## In2Ga2PSb3 in P3m1, (11-20) surface plane, slab thickness = 6.5 Å
r2SCAN results
mean distance to the nearest neighbour: 2.575 Å
distance between the film's outermost nuclei: 5.164 Å
shortest distance between two atoms: 2.295 Å

## BaScCuS3 in Cmcm
HSE06 results
calculated widest gap near the Fermi level: 1.786 eV
calculated gap between filled and empty levels: 1.786 eV
observed: optical gap 2.06 eV (at an unstated temperature, by diffuse reflectance, on a powder)

## Ti3MoPt in Cmcm, (001) surface plane, slab thickness = 8.8 Å
PBEsol results
calculated band gap: 0.00 eV

## YAgZrS4 in Imma, As substituting for S (next to 1 Ag, 2 Y and 1 Zr), 1 in 16
PBEsol results
substitution energy: 2.79 eV

## TiHfNbC3 in I4mm, (110) surface plane, slab thickness = 6.7 Å
r2SCAN results
density of states within about 0.2 eV of the Fermi level: 0.260 states/eV per atom

## Sn4S3SeTe4 in P3m1, vanadium dopant on a Sn site (site 1 of 4), on 1 of 12 sublattice sites
r2SCAN+D3(BJ) results
density of states within about 0.4 eV of the Fermi level: 0.307 states/eV per atom

## CuAgGa4As2Te4 in C222
r2SCAN results
density: 5.735 g/cm³
mean distance to the nearest neighbour: 2.544 Å
lattice constant a: 5.926 Å
lattice constant b: 18.30 Å
lattice constant c: 5.929 Å
mean distance from Cu to its 4 nearest neighbours: 2.567 Å

## Al8N7P in Cm, Si_N center (site 1 of 7), on 1 of 14 sublattice sites
HSEsol results
calculated widest gap near the Fermi level: 0.696 eV
calculated gap between filled and empty levels: 0.696 eV
net spin moment of the cell: 1 μB
largest spin moment on one atom: 0.176 μB